First-principles data

Within PBEsol, rock-salt ScN (Fm-3m) is found to have a crystallographic density D<sub>x</sub> of 4.396 g/cm³, an average nearest-neighbor distance ⟨d<sub>NN</sub>⟩ of 2.233 angstrom, a lattice parameter a of 4.466 angstrom and a mean bond length between the N site and its 6 nearest neighbours of 2.233 angstrom. Experiment gives it a density of 4.21 g/cm³ (cubic, theoretical (fully dense) density) and a = 4.505 Å (NaCl type).
Within PBEsol, Hf2TiN3 (P-3m1) is found to have a crystallographic density D<sub>x</sub> of 11.51 g/cm³, an average nearest-neighbor distance ⟨d<sub>NN</sub>⟩ of 2.194 angstrom, a lattice parameter a of 3.130 angstrom, a c-axis lattice parameter of 7.597 angstrom and a mean bond length between the N site and its 6 nearest neighbours of 2.207 angstrom.
Within PBEsol, Heusler YCu<sub>2</sub>In (Fm-3m) is found to have a crystallographic density D<sub>x</sub> of 7.855 g/cm³, an average nearest-neighbor distance ⟨d<sub>NN</sub>⟩ of 2.832 angstrom, a lattice parameter a of 6.540 angstrom and a mean bond length between the Cu site and its 8 nearest neighbours of 2.832 angstrom. In experiments on it, a = 6.601 Å (MnCu2Al type).
TlSe-type thallium indium ditelluride was studied in r2SCAN, where its crystallographic density D<sub>x</sub> equals 6.990 g/cm³, its average nearest-neighbor distance ⟨d<sub>NN</sub>⟩ equals 3.035 angstrom, its lattice parameter a equals 8.658 angstrom, its c-axis lattice parameter equals 7.281 angstrom and its mean bond length between the Te site and its 2 nearest neighbours equals 2.833 angstrom. Measurements on it find a = 8.48, c = 7.189 Å (tetragonal TlSe-type (B37), powder, X-ray diffraction).